Q: What does HSE06 hybrid DFT give for IrSeI (Pnma)?
A: The calculated energy band gap is 0.85 eV.

Q: What does DFT (PBE) give for Pd2Pt4Si3 (#119)?
A: The enthalpy of formation is -0.70 eV/atom.

Q: What does r2SCAN meta-GGA give for RbNdTe4 (#125)?
A: The enthalpy of formation is -1.15 eV/atom.

Task: estimate the G0W0 with spin-orbit coupling result for BaAlSbO (#186).
Answer: calculated energy band gap 2.34 eV

Q: What does HSE06 hybrid DFT give for Li2SrTiO4 (#121)?
A: The calculated energy band gap is 6.48 eV.

Q: What does r2SCAN meta-GGA give for PbCO3 (P213)?
A: The enthalpy of formation is -1.44 eV/atom.
When PbCO3 (cerussite, Pnma) is measured, the formation enthalpy is -700 kJ/mol (298 K).

Q: What does r²SCAN+U give for HgCrSiF6 (#83)?
A: The calculated energy band gap is 2.57 eV.

Task: estimate the a learned potential, on a structure that the potential relaxed and DFT didn't result for LaMgPt2 (#194).
Answer: V_MLIP (MLIP-relaxed geometry, not DFT-relaxed) 20.74 Å³/atom, E_f (MLIP energy and geometry, not DFT-relaxed) -0.925 eV/atom and MLP-predicted formation energy with respect to competing phases for a structure relaxed by the MLP only, without DFT 48 meV per atom

Q: What does r²SCAN+rVV10 give for Cs2NiO3 (#67)?
A: The crystal density is 4.78 g/cc and the E_coh is 3.76 eV/atom.

Task: estimate the DFT (PBEsol) result for CaNi3 (#166).
Answer: calculated energy band gap 0.00 eV
Experimentally, it has a band gap of 0 eV (a metal, no gap).

Task: estimate the r²SCAN+rVV10 result for CuFeSiO4 (#82).
Answer: mean atomic volume 12.3 Å³/atom

Q: What does HSE06+D3 give for BaVS3 (#36)?
A: The enthalpy of formation is -1.69 eV/atom.